DFT results

## CuP2 (space group P21/c, #14)
r2SCAN meta-GGA results
remark: doubtful
direction-averaged optical dielectric constant: 14.52
directionally averaged long-wavelength refractive index: 3.810
experiment: CuP2 (monoclinic, P21/c): electronic permittivity 10.5 (film, 300 K, spectroscopic ellipsometry)

## Ba2ZrSnO6 (space group Fm-3m, #225)
r2SCAN meta-GGA results
direction-averaged optical dielectric constant: 4.275
directionally averaged long-wavelength refractive index: 2.068
linear birefringence (e-ray index minus o-ray index): 0.000

## BiCl3 (space group Pm-3m, #221), -1% (001) biaxial strain
DFT (PBEsol) results
remark: doubtful: the k-mesh, or the interpolation on it, may be too coarse
direction-averaged optical dielectric constant: 5.103
directionally averaged long-wavelength refractive index: 2.259

## InAl2N3 (space group P3m1, #156)
DFT (PBE) results
remark: doubtful
direction-averaged optical dielectric constant: 5.676

## ordered W0.5Mo0.5Te2 (space group Cm, #8), 2 GPa
PBE+D3(BJ) results
remark: doubtful
direction-averaged optical dielectric constant: 18.56
directionally averaged long-wavelength refractive index: 4.308

## K5AgSe3 (space group P-62m), +1.5% biaxial strain in the (0001) plane, other dimensions held
DFT (PBEsol) results
remark: doubtful
direction-averaged optical dielectric constant: 4.338
directionally averaged long-wavelength refractive index: 2.083

## Sc2H3Br3 (space group R32, #155)
r²SCAN+D3(BJ) results
direction-averaged optical dielectric constant: 5.861
directionally averaged long-wavelength refractive index: 2.421
linear birefringence (e-ray index minus o-ray index): -0.035

## rock-salt MgO
DFT (PBEsol) results
direction-averaged optical dielectric constant: 3.272
directionally averaged long-wavelength refractive index: 1.809
linear birefringence (e-ray index minus o-ray index): 0.000
experiment: electronic permittivity 2.95 (rocksalt, single crystal, 295 K, infrared reflectance), refractive index 1.732 (powder, at 589 nm, grain immersion)

## LaAlO3 (space group Imma, #74)
DFT (PBEsol) results
direction-averaged optical dielectric constant: 4.756
directionally averaged long-wavelength refractive index: 2.181
experiment: LaAlO3 (R-3c): refractive index 2 (single crystal, at 611 nm); LaAlO3 (phase not stated): electronic permittivity 4

## wurtzite CuI (space group P63mc), +3% uniaxial strain along [0001], other dimensions held
DFT (PBE) results
remark: doubtful
direction-averaged optical dielectric constant: 6.154
directionally averaged long-wavelength refractive index: 2.481
experiment: unstrained CuI (cubic, F-43m): refractive index 2.346 (at 589 nm); unstrained CuI (zincblende, F-43m): electronic permittivity 5.5

## ordered CuAl0.5Ga0.5S2 (space group I-4, #82), -1% (001) biaxial strain
DFT (PBE) results
remark: doubtful
direction-averaged optical dielectric constant: 7.607
directionally averaged long-wavelength refractive index: 2.758

## orthorhombic perovskite KNbO3
PBE+D2 results
direction-averaged optical dielectric constant: 5.125
experiment: electronic permittivity 4.69

## zinc-blende ZnSe (space group F-43m), -1% biaxial strain in the (001) plane
DFT (PBEsol) results
remark: doubtful
direction-averaged optical dielectric constant: 7.406
directionally averaged long-wavelength refractive index: 2.721
experiment: unstrained ZnSe (F-43m): electronic permittivity 5.75 (286 K), refractive index 2.4 (infrared)

## nordenskiöldine (CaB2SnO6)
DFT-LDA results
direction-averaged optical dielectric constant: 3.388
directionally averaged long-wavelength refractive index: 1.841
linear birefringence (e-ray index minus o-ray index): -0.156
experiment: refractive index 1.66 (nordenskiöldine, at 589 nm, along c), size of the birefringence 0.118 (nordenskioldine)

## zinc-blende MgS
DFT-LDA results
direction-averaged optical dielectric constant: 4.195
directionally averaged long-wavelength refractive index: 2.048
linear birefringence (e-ray index minus o-ray index): 0.000
experiment: MgS (Fm-3m): refractive index 2.271 (at 589 nm, 298 K); MgS (rock-salt, Fm-3m): electronic permittivity 5.11

## ordered In0.5Al0.5P (space group P-4m2, #115), (001) in-plane biaxial strain of +2%, no out-of-plane cell relaxation
DFT (PBEsol) results
remark: doubtful
direction-averaged optical dielectric constant: 9.902
directionally averaged long-wavelength refractive index: 3.147
experiment: In0.5Al0.5P (alloy, F-43m): refractive index 2.9251 (film, at 1735.21 nm, spectroscopic ellipsometry at 1.735 µm)

## LiIO3 (space group P63, #173)
PBE+D2 results
direction-averaged optical dielectric constant: 3.625
directionally averaged long-wavelength refractive index: 1.904
linear birefringence (e-ray index minus o-ray index): -0.141
experiment: electronic permittivity 3.06 (along c, measured optical dielectric tensor), refractive index 1.86 (single crystal), size of the birefringence 0.15 (α, single crystal, approximate, no - ne)

## sphalerite ZnTe
DFT (PBEsol) results
remark: doubtful
direction-averaged optical dielectric constant: 9.123
directionally averaged long-wavelength refractive index: 3.021
experiment: electronic permittivity 7.28, refractive index 3.01 (cubic, point group -43m, single crystal, at 616 nm)

## OsPAs (space group Pmn21, #31)
DFT (PBE) results
remark: doubtful
direction-averaged optical dielectric constant: 19.56
directionally averaged long-wavelength refractive index: 4.422

## ordered CdS0.5Se0.5 (space group R3m, #160)
DFT (PBEsol) results
remark: doubtful
direction-averaged optical dielectric constant: 7.544
directionally averaged long-wavelength refractive index: 2.747
experiment: CdS0.5Se0.5 (alloy, P63mc): refractive index 2.35 (film, transmission)

## YScInN3 (space group P3m1, #156), uniaxial strain ε = -3% along [0001]
DFT-LDA results
direction-averaged optical dielectric constant: 9.385
directionally averaged long-wavelength refractive index: 3.063
linear birefringence (e-ray index minus o-ray index): -0.119

## HfSiC2 (space group P63mc, #186), same cell size and shape as TiSiC2
DFT (PBEsol) results
remark: doubtful
direction-averaged optical dielectric constant: 15.20

## ordered Al0.75In0.25Sb (space group P-43m, #215)
DFT (PBE) results
remark: doubtful
direction-averaged optical dielectric constant: 13.79
directionally averaged long-wavelength refractive index: 3.714

## stishovite (SiO2) (space group P42/mnm, #136)
DFT (PBE) results
direction-averaged optical dielectric constant: 3.408
experiment: SiO2 (amorphous): electronic permittivity 2.25